DFT results

Crystal  Symmetry  experiment  Theory  Computed bandgap [eV]
CaMnFeC<sub>2</sub>  I-4m2  -  r2SCAN  0.00
LiAc<sub>3</sub>V<sub>2</sub>O<sub>9</sub>  C2  -  HSE06  2.44
Li<sub>2</sub>Ti<sub>2</sub>CoIrSi<sub>2</sub>  P-4m2  -  r2SCAN  1.26
AuAg3Te2  P-1, triclinic  AuAg3Te2 (cubic petzite, I4132): band gap 0.58 eV (powder, 300 K, UV-Vis-NIR diffuse reflectance)  HSE06  0.00
CsAgTiCl<sub>6</sub>  P312  -  HSE06  2.52
C16H36I8N4O4Pb3  P-1  -  r²SCAN+rVV10  3.45
Ba<sub>3</sub>SiN<sub>3</sub>  Cmce  -  HSE06  0.00
Y<sub>3</sub>Au<sub>7</sub>Al<sub>4</sub>  C2/m  -  r2SCAN  0.00
Ca<sub>2</sub>LaPtO<sub>6</sub>  P2<sub>1</sub>/c  -  HSE06  0.88
Y3Pd2AuIn3  P-62m  -  r2SCAN  0.00
CsLu<sub>2</sub>F<sub>7</sub>  Cmmm  -  HSE06  8.77
Y<sub>2</sub>HfO<sub>5</sub>  Cmcm  -  HSE06  5.79
Zr<sub>2</sub>Rh<sub>3</sub>Pd<sub>3</sub>  Pmmm  -  r2SCAN  0.00
Au2In3Ga9  Immm  -  r2SCAN  0.00
K<sub>2</sub>CdUTe<sub>4</sub>  P2/m  -  HSE06  1.40
Cs<sub>2</sub>LiCrS<sub>4</sub>  Fddd  -  r²SCAN+rVV10  0.00